At the r2SCAN+U+rVV10 level, FeO(OH)·H2O (P1) shows a calculated lowest direct bandgap of 2.63 eV.
Experiment gives La2CuO4 (Cmce) a volume of 13.58 Å³/atom (diffraction). At the r2SCAN+U level, La2CuO4 (P21/c) shows a cell volume per atom of 14.7 A^3/atom.
According to r2SCAN+U+rVV10, Rb7Mn2I11 (Pc) has an E_f of -1.43 eV atom⁻¹.
At the r²SCAN level, CaCuZnMnSe4 (P3m1) shows a cell volume per atom of 22.9 A^3/atom.